crystal  space group  system  theory  remark  result  expt.
Hf3ZrO8  P-42m  neutral Zr vacancy, 48-atom cell  HSE06@PBE  -  computed widest gap near the Fermi level 5.792 eV; computed gap between filled and empty levels 5.792 eV  -
SnSiO4  C2221  Cl substituting for O (site 2 of 2), 6.25% Cl  LDA  -  computed widest gap near the Fermi level 1.666 eV; computed gap between filled and empty levels 0.401 eV  -
trigonal Al2InN3  No. 156  -  HSE06@PBE  -  computed widest gap near the Fermi level 1.697 eV; computed gap between filled and empty levels 1.697 eV  -
aluminum nitride  -  substitutional germanium impurity at the aluminum site (GeAl) in a sheet, 1 in 16  SCAN  doubtful: the k-mesh, or the interpolation on it, may be too coarse  computed widest gap near the Fermi level 3.211 eV  -
orthorhombic Sn3GeO8  No. 65  neutral oxygen vacancy defect (VO) (site 3 of 3), 24-atom cell  PBE  -  computed widest gap near the Fermi level 1.155 eV; computed gap between filled and empty levels 1.155 eV  -
monoclinic AlGa3N4  No. 8  substitutional iron impurity at the gallium site (FeGa) (site 1 of 3), 1 in 12  PBE0  -  computed widest gap near the Fermi level 3.954 eV; computed gap between filled and empty levels 3.954 eV; net spin moment of the cell 5 μB; largest spin moment on one atom 3.741 μB  AlGa3N4 (alloy, P63mc): band gap = 3.95 eV (film, 106 nm, 300 K, spectroscopic ellipsometry)
rhombohedral Al4C3  R-3m  -  PBEsol  -  computed widest gap near the Fermi level 1.244 eV; computed gap between filled and empty levels 1.244 eV  band gap = 2.0 eV (approximate value)
orthorhombic silver oxide  No. 67  substitutional magnesium impurity at the silver site (MgAg) (site 1 of 2), under +1.6% of biaxial strain in the (110) plane, 1 in 16  LDA  -  computed widest gap near the Fermi level 0.203 eV; computed gap between filled and empty levels 0.000 eV  undoped Ag2O (Pn-3m): band gap = 1.2 eV (300 K)
HfZrGe2O8  I-4  -  r2SCAN  -  computed widest gap near the Fermi level 4.521 eV; computed gap between filled and empty levels 4.521 eV  -
inverse spinel magnesium gallate  No. 74  substitutional indium impurity at the gallium site (InGa) (6-fold site), 1 in 8  HSE06@PBE  -  computed widest gap near the Fermi level 4.160 eV; computed gap between filled and empty levels 4.160 eV  -
rhombohedral Al4GaN5  No. 160  -  r2SCAN+rVV10  -  computed widest gap near the Fermi level 3.432 eV; computed gap between filled and empty levels 3.432 eV  -
monoclinic GeSi3O8  No. 12  -  PBE  -  computed widest gap near the Fermi level 3.437 eV; computed gap between filled and empty levels 3.437 eV  -
Pb4S2SeTe  R3m  -  r2SCAN  -  computed widest gap near the Fermi level 0.769 eV; computed gap between filled and empty levels 0.769 eV  -
cubic cadmium selenide  No. 216  substitutional chlorine impurity at the selenium site (ClSe), 1 in 16  PBEsol  -  computed widest gap near the Fermi level 0.448 eV; computed gap between filled and empty levels 0.000 eV  undoped CdSe (sphalerite, F-43m): band gap = 1.7 eV (300 K, direct)
monoclinic Ge7Si9  No. 6  substitutional phosphorus impurity at the silicon site (PSi) (site 5 of 9), 1 in 18  PBEsol  -  computed widest gap near the Fermi level 0.239 eV; computed gap between filled and empty levels 0.000 eV  -
Mg3FCl5  P3m1  neutral Cl interstitial, 36-atom cell  HSE06@PBE  -  computed widest gap near the Fermi level 3.659 eV; computed gap between filled and empty levels 2.173 eV; net spin moment of the cell 1 μB; largest spin moment on one atom 0.249 μB  -